Computed values

Q: What does GGA-PBEsol give for K1 Li1 Nb1 O6 Ta1 (space group R3)?
A: The lattice parameter a is 5.559 angstrom, the lattice parameter c is 13.94 angstrom, the mass density is 5.555 g/cc and the average nearest-neighbor distance is 1.997 angstrom.

Task: estimate the HSE06 hybrid DFT result for Mg$_{2}$Cd$_{4}$ZnS$_{7}$ (magnesium cadmium zinc sulfide) (space group R$\bar{3}$m).
Answer: calculated band-gap energy 1.47 eV

Q: What does PBE+U give for K$_{3}$PdMnO$_{4}$ (potassium palladium manganese oxide) (space group Cmcm)?
A: The V/N is 18.4 Å3/atom.

Q: What does r2SCAN meta-GGA give for Mg1 O1 Te1 (space group R3) (remark: doubtful: it includes the strain energy of another functional's geometry)?
A: The E$_{f}$ is -1.37 eV per atom.

Q: What does PET-OMat-S (machine-learned potential) give for matlockite-type SrFCl?
A: The single-crystal elastic constant C44 is 23.26 GPa, the ν$_{H}$ is 0.290, the longitudinal wave velocity of the polycrystalline aggregate is 4.503 km/s, the polycrystalline transverse sound velocity is 2.450 km/s and the Debye temperature from elastic wave velocities is 297.5 K.
In experiments on it, the C44 is 28.7 GPa (ultrasonic and Brillouin scattering).

Q: What does GGA-PBEsol give for intermetallic PdAuSn$_{8}$ (space group C222) (under biaxial strain of -1% in the (001) plane) (remark: doubtful: the k-mesh, or the interpolation on it, may be too coarse)?
A: The D(E) averaged from about 0.2 eV below to about 0.2 eV above E$_{F}$ is 0.370 states/eV per atom.

Task: estimate the vdW-DF result for HfTaC2 (space group P-4m2) (+2% biaxial strain in the (100) plane).
Answer: D(E) averaged from about 0.2 eV below to about 0.2 eV above E$_{F}$ 0.357 states/eV per atom, Fermi-surface average of v$_{F}$ 5.581 10⁵ m/s, ΔE vs. the undeformed cell 11.88 meV per atom and avg. in-plane stress (+ = tension) 6.149 GPa

Q: What does AM05 give for CrNb2CN2 (space group Immm)?
A: The D(E) averaged from about 0.2 eV below to about 0.2 eV above E$_{F}$ is 0.489 states/eV per atom, the spin polarization ratio near the Fermi energy is 6.15 % and the max. atomic spin moment m$_{s}$ is 1.978 μ_B.

Task: estimate the r²SCAN+SOC result for Cs$_{3}$P (cesium phosphide) (space group Fm$\bar{3}$m) (P = 2 GPa).
Answer: incompressibility 25 GPa

Task: estimate the HSE06 hybrid DFT result for CuScO$_{2}$ (copper scandium oxide) (space group P6$_{3}$/mmc) (at the lattice parameters of CuGaO$_{2}$).
Answer: calculated E$_{g}$ (direct) 3.474 eV
When unstrained CuScO2 (3-layer polytype, R-3m) is measured, the optical gap is 3.88 eV (powder, UV-vis absorption spectra).

Q: What does PBE+U give for KVO$_{3}$ (potassium metavanadate) (space group Pbcm)?
A: The magnetic moment per atom is 0.00 μB/atom.

Task: estimate the PET-OMAD-S (machine-learned potential) result for tetragonal hafnium oxide (+2.25% (001) biaxial strain, out-of-plane dimension fixed).
Answer: ΔE vs. the undeformed cell 19.59 meV per atom and avg. in-plane stress (+ = tension) 12.43 GPa

Q: What does PET-MAD-S 1.6 (machine-learned potential) give for ZnPtAs$_{2}$ (zinc platinum arsenide) (space group R3m)?
A: The E$_{f}$ is -0.10 eV per atom.

Task: estimate the GGA-PBE result for intermetallic AuCuIn$_{2}$ (space group P$\bar{3}$m1).
Answer: D(E) averaged from about 0.2 eV below to about 0.2 eV above E$_{F}$ 0.458 states/eV per atom and Fermi-surface average of v$_{F}$ 9.592 10⁵ m/s

Q: What does rev-vdW-DF2 give for P2 Pb1 Si1 (space group R3m) (P = 2 GPa)?
A: The V/N is 24.6 Å3/atom.

Task: estimate the HSE06@PBE result for HgBr (mercurous bromide) (space group I4/mmm).
Answer: calculated E$_{g}$ (direct) 3.350 eV

Task: estimate the SevenNet-0 (machine-learned potential) result for Mg$_{6}$ZnSe$_{7}$ (magnesium zinc selenide) (space group R$\bar{3}$m).
Answer: V/N 20.7 Å3/atom

Task: estimate the r²SCAN+rVV10+SOC result for Ge1 Se1 Sn1 Te1 (space group R3m) (remark: doubtful: it includes the strain energy of another functional's geometry).
Answer: E$_{f}$ -0.20 eV per atom

Task: estimate the GGA-PBEsol result for a sheet of MoS2.
Answer: E$_{vac}$ − E$_{CBM}$ 4.13 eV

Task: estimate the optB88-vdW result for intermetallic MgPd (space group Pm$\bar{3}$m) (at the lattice parameters of MgAg).
Answer: D(E) averaged from about 0.2 eV below to about 0.2 eV above E$_{F}$ 0.408 states/eV per atom

Task: estimate the r2SCAN meta-GGA result for PtHg2 (space group P4/mmm) (-3% uniaxial strain along [110]).
Answer: V/N 22.5 Å3/atom
Measurements on unstrained PtHg2 (P4/mmm) find a volume of 21.33 Å³/atom (diffraction).

Task: estimate the PBE+U result for FeIn2O4 (space group Imma).
Answer: V/N 13.3 Å3/atom

Q: What does PET-OMat-S (machine-learned potential) give for V3S2 (space group R32)?
A: The lowest zone-center optical phonon frequency (negative if imaginary) is 167.1 cm^-1.

Q: What does GGA-PBEsol give for intermetallic AuCuIn (space group P6$_{3}$/mmc)?
A: The calculated band-gap energy is 0.00 eV.